DFT results

Task: estimate the DFT-HSE06 result for scandium chromium sulfide (ScCrS3) in R-3, No. 148.
Answer: calculated widest gap in the density of states around EF 1.770 eV, calculated gap between the highest occupied and lowest unoccupied levels 1.770 eV and largest on-site spin moment 2.960 Bohr magnetons

Task: estimate the MVS result for ScK2CsP2O8 in P-3m1, No. 164.
Answer: calculated widest gap in the density of states around EF 4.980 eV and calculated gap between the highest occupied and lowest unoccupied levels 4.980 eV

Task: estimate the HISS result for a neutral vacant Se site (Va_Se) (site 1 of 3) in a sheet of vanadium selenide (V2Se3) (supercell size: 30 atoms).
Answer: calculated widest gap in the density of states around EF 0.478 eV and calculated gap between the highest occupied and lowest unoccupied levels 0.478 eV

Task: estimate the DFT-HSE06 result for Sr3SeF3 in R-3, No. 148.
Answer: calculated widest gap in the density of states around EF 2.375 eV and calculated gap between the highest occupied and lowest unoccupied levels 1.359 eV

Q: What does DD-r2SCANH give for a neutral Y vacancy (next to 6 Se) in Y2Tl2SSe3 in P3m1 (32-atom cell)?
A: The calculated widest gap in the density of states around EF is 1.363 eV and the largest on-site spin moment is 0.156 Bohr magnetons.

Q: What does AM05 give for Ge5Si7 in P2?
A: The calculated widest gap in the density of states around EF is 0.473 eV and the calculated gap between the highest occupied and lowest unoccupied levels is 0.473 eV.

As measured, MgWO4 (P2/c) has a band gap of 4.06 eV (wolframite, direct, optical absorption).
Task: estimate the HISS result for huanzalaite (magnesium tungsten oxide).
Answer: calculated widest gap in the density of states around EF 5.725 eV and calculated gap between the highest occupied and lowest unoccupied levels 5.725 eV

Q: What does DFT-HSE06 give for a neutral vacant Ti site (Va_Ti) in barium calcium titanium hydride (BaCa2Ti2H14) in I4/mmm, No. 139 (supercell size: 38 atoms)?
A: The calculated widest gap in the density of states around EF is 2.729 eV and the calculated gap between the highest occupied and lowest unoccupied levels is 2.729 eV.

Task: estimate the DFT-r2SCAN result for a neutral vacant Cs site (Va_Cs) in cesium barium iodide (Cs2BaI4) in C2/m, No. 12 (supercell size: 28 atoms) (remark: doubtful: the moment doesn't fit the electron count, so bands are partly filled on this k-mesh).
Answer: calculated widest gap in the density of states around EF 3.922 eV and calculated gap between the highest occupied and lowest unoccupied levels 0.000 eV

Task: estimate the HSE06+SOC result for barium indium chromium fluoride (BaInCrF6) in P3m1, No. 156.
Answer: calculated widest gap in the density of states around EF 4.008 eV, calculated gap between the highest occupied and lowest unoccupied levels 4.008 eV, largest on-site spin moment 2.857 Bohr magnetons and maximum magnitude of the site-projected orbital moment 0.043 Bohr magnetons

Experimentally, Ba2OTe (P4/nmm) has an optical gap of 3.0 eV (approximate value).
Q: What does DFT-PBEsol give for Ba2OTe in P4/nmm, No. 129?
A: The calculated widest gap in the density of states around EF is 1.641 eV and the calculated gap between the highest occupied and lowest unoccupied levels is 1.641 eV.

Task: estimate the DFT-r2SCAN result for a neutral vacant N site (Va_N) (site 6 of 8) in scandium indium aluminum nitride (ScInAl6N8) in P3m1, No. 156 (supercell size: 64 atoms).
Answer: calculated widest gap in the density of states around EF 1.774 eV and calculated gap between the highest occupied and lowest unoccupied levels 0.000 eV

Task: estimate the rVV10 result for Ga-site Ge (Ge_Ga) (site 1 of 8) in Ga8TeSe5S2 in Pm, No. 6 (1 out of 32).
Answer: calculated widest gap in the density of states around EF 0.220 eV and calculated gap between the highest occupied and lowest unoccupied levels 0.000 eV

Q: What does DFT-HSE06 give for In-site Cd (Cd_In) (site 2 of 4) in In4HgP4S in R3m, No. 160 (1 out of 16)?
A: The calculated widest gap in the density of states around EF is 0.934 eV and the calculated gap between the highest occupied and lowest unoccupied levels is 0.000 eV.

In experiments on undoped LaGaO3 (Pnma), the band gap is 4.4 eV.
Q: What does DFT-r2SCAN give for Ga-site Sc (Sc_Ga) in rhombohedral perovskite lanthanum gallium oxide (1 out of 6)?
A: The calculated widest gap in the density of states around EF is 4.622 eV and the calculated gap between the highest occupied and lowest unoccupied levels is 4.622 eV.

Task: estimate the DFT-r2SCAN result for Au-site Ni (Ni_Au) in gold monoiodide in Fddd, No. 70 (1 out of 16).
Answer: calculated widest gap in the density of states around EF 0.755 eV and calculated gap between the highest occupied and lowest unoccupied levels 0.755 eV

Task: estimate the M05 result for strontium calcium oxide (Sr2CaO3) in Fddd, No. 70.
Answer: calculated widest gap in the density of states around EF 6.154 eV and calculated gap between the highest occupied and lowest unoccupied levels 6.154 eV

Task: estimate the DSH result for rubidium calcium cadmium fluoride (Rb2CaCdF6) in Fm-3m, No. 225.
Answer: calculated widest gap in the density of states around EF 11.04 eV and calculated gap between the highest occupied and lowest unoccupied levels 11.04 eV

Q: What does DFT-PBEsol give for Li-site Na (Na_Li) in lithium scandium iridium antimonide (LiScIrSb) in F-43m, No. 216 (Na doping level: 6.25%)?
A: The calculated widest gap in the density of states around EF is 0.833 eV and the calculated gap between the highest occupied and lowest unoccupied levels is 0.833 eV.

Experiment gives undoped Fe3Al2Si3 (P-1) a band gap of 0.18 eV (polycrystal, Arrhenius plot of resistivity).
Task: estimate the DFT-HSE06 result for Tl substituting for Al (15-fold site) in Fe3Al2Si3 in P-1 (1 in 8).
Answer: calculated widest gap in the density of states around EF 0.941 eV and calculated gap between the highest occupied and lowest unoccupied levels 0.941 eV

Task: estimate the DFT-HSE06 result for Ag substituting for Ca in CaLa2Se4 in P2/m (1 in 4).
Answer: calculated widest gap in the density of states around EF 2.106 eV and calculated gap between the highest occupied and lowest unoccupied levels 0.000 eV

Task: estimate the M05-2X result for Zr-site Hf (Hf_Zr) in cubic magnesium fluorozirconate (1 out of 4).
Answer: calculated widest gap in the density of states around EF 13.27 eV and calculated gap between the highest occupied and lowest unoccupied levels 13.27 eV

Measurements on Ba3Y4O9 (R3) find a band gap of 5.59 eV (powder, diffuse reflectance).
Q: What does GW (G0W0 from r2SCAN) give for barium yttrium oxide (Ba3Y4O9) in R3, No. 146?
A: The calculated widest gap in the density of states around EF is 4.679 eV and the calculated gap between the highest occupied and lowest unoccupied levels is 4.679 eV.

Experimentally, undoped Cd2ZnSe3 (alloy, P63mc) has a band gap of 1.99 eV (295 K, photoluminescence).
Q: What does DFT-HSE06 give for Te substituting for Se (next to 3 Cd and 1 Zn) in Cd2ZnSe3 in P31m (1 in 18)?
A: The calculated widest gap in the density of states around EF is 1.597 eV and the calculated gap between the highest occupied and lowest unoccupied levels is 1.597 eV.